{"compound": "HfMo3N4", "space_group": "P-3m1, trigonal", "method": "PBEsol", "cell volume per atom [Å^3/atom]": 10}
{"compound": "GdPd", "space_group": "Cmcm", "system": "-0.5% uniaxial strain along [010]", "method": "PBEsol", "cell volume per atom [Å^3/atom]": 22, "lab value": "unstrained GdPd (Cmcm): volume = 22.41 Å³/atom (diffraction)"}
{"compound": "tetragonal rutile vanadium dioxide", "system": "AFM stacking of FM (110) layers", "method": "PBEsol", "cell volume per atom [Å^3/atom]": 10, "lab value": "VO2 (P42/mnm): volume = 9.77 Å³/atom (diffraction)"}
{"compound": "MgCuZn4O6", "space_group": "P3m1, trigonal", "system": "under biaxial strain of +3% in the (0001) plane", "method": "MACE-MPA-0 (machine-learned potential)", "cell volume per atom [Å^3/atom]": 13}